Calculated properties

Cs6PI3 (R-3c) by r2SCAN+rVV10 -> magnetic moment per atom 0.00 μB per atom
calcium indium telluride CaIn2Te4 (I422) by HSE06 -> calculated E_gap 1.41 eV
lanthanum silver nickel oxide La2AgNiO5 (P4/mbm) by r2SCAN (remark: the magnetic order is undecided) -> max. atomic moment 0.65 μB, Js 0.09 T, energy gain of the FM state over the most stable alternative spin configuration 1 meV per magnetic atom
Pb2CrVO6 (P21/m) by r2SCAN+U -> max. atomic moment 2.37 μB, Js 0.25 T
Ag2V3SeS6 (P-62m) by r2SCAN -> volume 17.2 A^3/atom
potassium lithium fluoride KLi2F3 (Immm) by HSE06 -> calculated smallest direct gap 9.53 eV
sodium aluminum selenide NaAlSe2 (I4/mcm) by PBE -> volume 23.6 A^3/atom; vs experiment: NaAlSe2 (C2/c): volume 24.88 Å³/atom (diffraction)
tetrarooseveltite (bismuth arsenate) by PBE -> ρ_calc 7.34 g/cm³, E_hull (compound itself excluded from the hull) 14 meV atom⁻¹, atomisation energy per atom 4.28 eV/atom; vs experiment: density 7.64 g/cm³ (tetrarooseveltite, scheelite type, from X-ray cell)
MnTiI2Cl2 (P-3m1) by r2SCAN+U+rVV10 -> volume 28.3 A^3/atom
HoAuPb (F-43m) by vdW-DF3-opt2 -> volume 25.7 A^3/atom; vs experiment: volume 25.27 Å³/atom (diffraction)
ZnB2S4 (I-4) by HSE06 -> calculated E_gap 3.70 eV
CaAlBO4 (I-4) by PBE -> ρ_calc 2.82 g/cm³, atomisation energy per atom 6.29 eV/atom
Ba3Cd2O3S2 (R3m) by HSE06 -> calculated smallest direct gap 3.17 eV
HgCdS2 (P3m1) by r2SCAN -> magnetic moment per atom 0.00 μB per atom
Na2ZnO2 (Ibam), compare: structure by PBEsol against the same structure -> PBEsol total energy minus that of the lower structure in the attempt's report 25 meV atom⁻¹
Cs2Co2O5 (R-3m), j: 1.25, double counting: fixed, kelvin: 600 by PBEsol+DMFT at 600 K with J = 1.25 eV and a fixed double counting -> relative DMFT spectral weight of the magnetic ions at the poorer gap edge (taken as 0 for no gap or a gap set by a wide band) 0.0 %